Calculated properties

wurtzite cadmium sulfide in P63mc, #186, temperature: 300 / HSE / highest principal lattice thermal conductivity at 300 K from the Peierls–Boltzmann equation with the HSE06 hybrid functional: 17.77 W/mK / Tr(κ_L)/3 of the isotope-pure crystal at 300 K from the phonon Boltzmann equation with HSE06: 17.49 W/mK / four-phonon scattering fraction for heat-carrying phonons at 300 K (BTE, HSE06): 30.4 % / Λ at κ_cum/κ_L = 0.5 (HSE06 phonon BTE, 300 K): 193.9 nm / lattice contribution to the a-axis thermal conductivity at 300 K (HSE06 + BTE): 16.17 W/mK / lattice thermal conductivity along the b axis at 300 K from the Boltzmann transport equation with HSE06: 16.17 W/mK [lab value: thermal conductivity 14 W/(m K) (greenockite, in the basal plane)]
LaAsP in P21/c, #14 / r²SCAN+rVV10 / K_0: 71 GPa
Rb3Mn2Cl7 in I4/mmm, #139, (112) slab / r²SCAN+U+rVV10 / E_surf: 0.38 J/m2
columbite-type nickel metavanadate / r²SCAN+U with independent particles and r²SCAN+U's gap, where absorption reaches 1 per μm (remark: by direct transitions alone, 0.19 eV above the indirect gap) / photon energy at which the absorption coefficient reaches 1 μm⁻¹: 2.33 eV
Bi2GeTe4 in R-3m / rev-vdW-DF2 / mean atomic volume: 32.5 Å³ per atom [lab value: volume 29.61 Å³/atom (diffraction)]
Ca2HfO4 in Pbca, #61 / r²SCAN / mean atomic volume: 13.8 Å³ per atom
BaMg2Cl6 in P-31m, #162 / r²SCAN / heat of formation: -2.40 eV atom⁻¹
In2GeSe in I-42d, #122 / HSEsol / heat of formation: -0.28 eV atom⁻¹